First-principles data

Within DFT-PBEsol, Sc3Ru2Al in P4/mmm is found to have an atomic volume of 17.0 Å^3/atom. Within r2SCAN+D3(BJ), AuAg in Pmmn (remark: doubtful: it includes the strain energy of another functional's geometry) is found to have an E_form of -0.05 eV atom⁻¹. As measured, Ag0.5Au0.5 (alloy, Fm-3m) has a formation enthalpy of -0.95 kcal/mol (solid solution). CS14 in R-3m was studied in r2SCAN+D3(BJ), where its atomic volume equals 25.6 Å^3/atom. When it is measured, the volume is 25.30 Å³/atom (diffraction). Within AM05+U, GeCu2O4 in Fddd is found to have a highest spin moment of any atom of 0.653 μB. In experiments on GeCu2O4 (I41/amd), the ordered moment is 0.89 μB (for Cu, 2 K, neutron powder diffraction). ScPtZn2 in Fm-3m was studied in DFT-PBEsol, where its atomic volume equals 15.0 Å^3/atom. Within DFT-r2SCAN, LuMoO4Br in P-1 (ε_[001] = +0.8%, uniaxial) is found to have an atomic volume of 17.3 Å^3/atom. Within AM05, Sr2Au4ZnAgAl4 in C2/m (at 2 GPa) is found to have an electronic DOS in a window of about ±0.4 eV centered on the Fermi energy of 0.336 states/eV per atom. Sn3Ge3Se2S2Te2 in Cm was studied in DFT-PBEsol, where its calculated density equals 5.874 g cm⁻³, its mean nearest-neighbour distance equals 2.729 angstrom, its lattice parameter b equals 4.097 angstrom, its cell parameter along the c axis equals 8.268 angstrom, its mean nearest-neighbour (NN) distance of selenium for a coordination number of 3 equals 2.774 angstrom and its mean nearest-neighbour (NN) distance of sulfur for a coordination number of 3 equals 2.736 angstrom. MgZrZn in P4/nmm (+2.4% biaxial strain parallel to (001)) was studied in DFT-HSE06, where its atomic volume equals 19.7 Å^3/atom. Sr3CaS2O2 in P4/mmm was studied in DFT-PBEsol (remark: doubtful: the cell and its end members may not have kept one structure), where its ΔE_mix vs. Pm-3m Sr3CaO4 and Pm-3m Sr3CaS4 equals 266.3 meV/atom. Within DFT-PBEsol, CaLi2As2 in P-3m1 (with the lattice vectors of CaCu2As2) is found to have an electronic DOS in a window of about ±0.2 eV centered on the Fermi energy of 0.740 states/eV per atom, an isotropically averaged Drude plasma energy of 4.378 eV, a free-carrier plasma energy in the ab plane of 4.960 eV, a Drude ħω_p (c-axis component) of 2.880 eV, a mean ρ0 × λ over crystal directions of 11.84 10⁻¹⁶ Ω m² and a ρλ perpendicular to the c-axis of 9.273 10⁻¹⁶ Ω m². LiIrSe2 in P-3m1 was studied in DFT-r2SCAN, where its calculated density equals 8.175 g cm⁻³, its mean nearest-neighbour distance equals 2.578 angstrom, its cell length a equals 3.804 angstrom, its cell parameter along the c axis equals 5.788 angstrom and its average Se-site bond length (6 nearest neighbors) equals 2.636 angstrom. Within DFT-HSE06, CsMgBeBr5 in P1 (on the lattice of CsMgBeCl5) is found to have a computed E_gap of 5.66 eV. Within HSE06+D3(BJ), Zr3S4Te2 in P3m1 (-1% biaxial strain parallel to (0001)) is found to have an atomic volume of 23.2 Å^3/atom. chloromagnesite (magnesium chloride) (strained +1.8% in shear between [1-100] and [11-20]) was studied in SevenNet-l3i5+D3(BJ) (machine-learned potential) (remark: without LO-TO splitting), where its highest optical phonon frequency at Γ equals 332 1/cm. Within DFT-HSE06, ordered GaP0.25Sb0.75 in R3m (remark: doubtful: it includes the strain energy of another functional's geometry) is found to have an E_form of -0.25 eV atom⁻¹. YGaCO in R-3m was studied in DFT-PBEsol, where its E_form equals -1.40 eV atom⁻¹. CaPtH4 in Immm was studied in DFT-PBEsol, where its computed minimum direct band gap equals 1.455 eV. Within DFT-HSE06, half-Heusler ScPdSb is found to have a computed minimum direct band gap of 1.444 eV. Within DFT-r2SCAN, In2AlNAs2 in I-4m2 is found to have an atomic volume of 21.8 Å^3/atom. HgCd4STe4 in R3m (-0.8% biaxial strain parallel to (0001)) was studied in MACE-MPA-0 (machine-learned potential) (remark: without LO-TO splitting), where its highest optical phonon frequency at Γ equals 243 1/cm. BiAlF6 in R-3 (at a pressure of 16 GPa) was studied in PET-MAD-S 1.6 (machine-learned potential), where its atomic volume equals 10.8 Å^3/atom. α-gallium oxide (ε_[1-100] = +4.5%, uniaxial) was studied in DFT-HSE06, where its computed E_gap equals 4.32 eV. As measured, unstrained Ga2O3 (α, corundum, R-3c) has a band gap of 5.1 eV. Se4O9 in R-3 was studied in OFR2 (remark: doubtful: it includes the strain energy of another functional's geometry), where its E_form equals -0.51 eV atom⁻¹. Within SevenNet-0 (machine-learned potential), Pb3In2O5Se in P4/mmm is found to have a lowest optical phonon frequency at Γ (imaginary shown as negative) of -155.6 1/cm. Within DFT-PBEsol, Ti6ZnSi in P-6m2 is found to have a G_Hill of 56.15 GPa, an aggregate Young's modulus Y (VRH) of 147.6 GPa, an elastic stiffness coefficient c11 of 195.1 GPa, an elastic stiffness coefficient c12 of 112.1 GPa, an elastic stiffness coefficient c13 of 82.97 GPa and an elastic stiffness coefficient c33 of 245.6 GPa. Within HISS, Zr3AlC in Pm-3m is found to have an electronic DOS in a window of about ±0.2 eV centered on the Fermi energy of 0.343 states/eV per atom, a G_Hill of 97.97 GPa, an aggregate Young's modulus Y (VRH) of 242.3 GPa, an elastic stiffness coefficient c11 of 317.0 GPa, an elastic stiffness coefficient c12 of 71.57 GPa and an elastic stiffness coefficient c44 of 84.23 GPa. InGa6N5As2 in R3m was studied in TASK, where its electronic DOS in a window of about ±0.4 eV centered on the Fermi energy equals 0.091 states/eV per atom. RbCu3SSe in P3m1 was studied in r2SCAN+SOC, where its computed E_gap equals 1.49 eV. Within DFT-r2SCAN, copper aluminum oxide in I-42d is found to have an electronic DOS in a window of about ±0.2 eV centered on the Fermi energy of 0.430 states/eV per atom. Within DFT-r2SCAN, trinickel silicide in Pm-3m (ε_[110] = +1%, uniaxial) is found to have a lowest optical phonon frequency at Γ (imaginary shown as negative) of 205.9 1/cm. Within rVV10, Sn3S2Se4 in Cm (remark: without LO-TO splitting) is found to have a highest optical phonon frequency at Γ of 274 1/cm.